Computed values

GeO6Sr2Zr (space group Fm-3m), Al_Ge defect, site fraction 1/4; r2SCAN+D3(BJ)-ATM; substitutional energy -1.45 eV
Fe6Co2N, (101) film, about 8 Å thick (on the ordered crystal's own axes), with Mn for the outermost Co; DFT (r2SCAN); theoretical band gap 0.00 eV
ordered Cs1.5Li1.5As (space group R-3m), neutral V_Li defect, pure-element reservoirs, 32-atom supercell; PET-OMat-S (machine-learned potential); defect formation energy 1.43 eV
Ca2BiAs (space group P4/mmm), (110) surface, 12.5 Å film; hybrid DFT (HSE06); D(E) averaged from about 0.2 eV below to about 0.2 eV above EF 0.379 states/eV per atom
Al2BaSn2 (space group P4/nmm); DFT (r2SCAN); D(E) averaged from about 0.4 eV below to about 0.4 eV above EF 0.326 states/eV per atom
In3Pd2Y3 (space group P31m), neutral Y_In defect, pure-element reservoirs, 24-atom supercell; PET-MAD-S 1.6 (machine-learned potential); defect formation energy 0.97 eV
SnTiNb2S8 (space group Cm), sheet, 1 layer; DFT (r2SCAN); workfunction 5.92 eV
Fr2NaAsBr6 (space group Fm-3m), (110) surface, 15.6 Å film; HSE12; electron affinity χ 3.18 eV
Ag3NO3Se (space group R3c), Ge_Se defect, site fraction 1/4; rev-vdW-DF2 (remark: doubtful: it includes the strain energy of another functional's geometry); substitutional energy -1.73 eV
TeO3 (space group C2/m), sheet, 1 layer; HSE06+D3; IP 10.55 eV
AgAu2Pd4 (space group P1), neutral V_Au defect (next to 3 Ag, 1 Au and 8 Pd), 28-atom simulation cell; DFT (r2SCAN); avg. 1NN radial relaxation around the defect (+ outward, − inward) -0.045 angstrom; displacement d_max of the most displaced host atom 0.110 angstrom
Mg3O14P2Pb3Te (space group P321), Ti_P defect, site fraction 1/4; DFT (r2SCAN); unit-cell parameter a 8.397 angstrom; unit cell dimension c 5.211 angstrom; average distance from the impurity site to the 4 nearest atoms 1.817 angstrom; change in average atomic volume -0.230 %
Ga2InPd2 (space group Cm); DFT (PBEsol); theoretical band gap 0.00 eV
AsCuLi2S4 (space group I-42m), Sb_S defect, site fraction 1/20; hybrid DFT (HSE06); theoretical largest energy gap near the Fermi level 1.252 eV; theoretical ε(lowest unoccupied) − ε(highest occupied) 1.252 eV; net spin magnetisation per cell 1 Bohr magnetons; maximum local spin moment 0.318 Bohr magnetons
Al7Rh2Ru5 (space group P2/m), Zn_Al defect (site 3 of 4), site fraction 1/14; DFT-LDA; D(E) averaged from about 0.4 eV below to about 0.4 eV above EF 0.657 states/eV per atom
MgCrF6 (space group P312), (11-20) surface, 4.8 Å film; DFT (r2SCAN); electron affinity χ 7.63 eV
Zn2SiO4 (space group I-42d); rigid-ion Morse (force field); volume per atom 11.3 Å³ per atom; vs observed: Zn2SiO4 (R-3): volume = 12.52 Å³/atom (diffraction)
RuTlF6 (space group R-3m), (11-20) surface, 7.7 Å film; SCAN+rVV10; IP 8.57 eV
Ca3PdCu, (010) film, about 8 Å thick (on the ordered crystal's own axes); DFT (r2SCAN); workfunction 2.92 eV
ordered InAs0.75Sb0.25 (space group Pmm2), neutral F_i defect, pure-element reservoirs, 32-atom supercell; SevenNet-l3i5 (machine-learned potential); defect formation energy -2.78 eV
FeCo3 (space group P-3m1), (10-10) surface, 10.6 Å film; SevenNet-l3i5 (machine-learned potential); surface energy per unit area 2.23 J/m^2
AlFeGa4 (space group I4/mcm), In_Al defect, site fraction 1/4; DFT (PBEsol) (remark: doubtful); spin polarization near EF -3.61 %; net spin magnetisation per cell 0.369 Bohr magnetons; maximum local spin moment 0.152 Bohr magnetons
C2NiSc (space group P4/nmm); DFT (PBEsol); volume per atom 10.0 Å³ per atom
Mg2Ga2Al3 (space group C2/m); DFT (r2SCAN); D(E) averaged from about 0.2 eV below to about 0.2 eV above EF 0.263 states/eV per atom